Simulation summary

BiTe$_{2}$ in No. 12, n-type conduction | r²SCAN + spin-orbit coupling (remark: The undoped crystal's own electrons and holes change the coefficient by 10 μV/K or more up to 10¹⁸ per cm³ at 300 K, up to 10¹⁹ at 600 K and up to 10²⁰ at 900 K, and the second set's often at heavier doping and lower temperature too. Those values, of which some even have their sign reversed, hang on the gap, and on giving electrons and holes the same relaxation time. r2SCAN usually makes a gap too narrow. HSE06 gives these bands a gap of 0.15 eV) | thermopower at 900 K for a doping level of 1e+18 cm⁻³ 9 μV/K | thermopower at 900 K for a doping level of 1e+19 cm⁻³ -17 μV/K | thermopower at 900 K for a doping level of 1e+20 cm⁻³ -138 μV/K | thermopower at 900 K for a doping level of 1e+21 cm⁻³ -72 μV/K
CuAuTeSe$_{3}$ in No. 11 | HSE06 + spin-orbit coupling | relaxation-time-normalized electrical conductivity of the undoped crystal along its most conductive axis at room temperature 0.0014 ×10¹⁸ per Ω m s | relaxation-time-normalized electrical conductivity of the undoped crystal along its most conductive axis at 600 K 0.14 ×10¹⁸ per Ω m s | relaxation-time-normalized electrical conductivity of the undoped crystal along its most conductive axis at 900 K 0.88 ×10¹⁸ per Ω m s | electrical conductivity divided by relaxation time (undoped, second-best conducting axis, 300 K) 0.0013 ×10¹⁸ per Ω m s | electrical conductivity divided by relaxation time (undoped, second-best conducting axis, 600 K) 0.11 ×10¹⁸ per Ω m s | electrical conductivity divided by relaxation time (undoped, second-best conducting axis, 900 K) 0.60 ×10¹⁸ per Ω m s
C$_{12}$H$_{6}$N$_{2}$O$_{4}$Pb in No. 31 | r²SCAN+rVV10 and r²SCAN | single-crystal elastic constant C44 11.3 GPa | single-crystal elastic constant C55 16.7 GPa | single-crystal elastic constant C66 2.6 GPa
Bi$_{2}$P$_{4}$O$_{13}$ in No. 15 | DFT-r2SCAN | volume 14 Å^3/atom [lab value: volume 13.81 Å³/atom (diffraction)]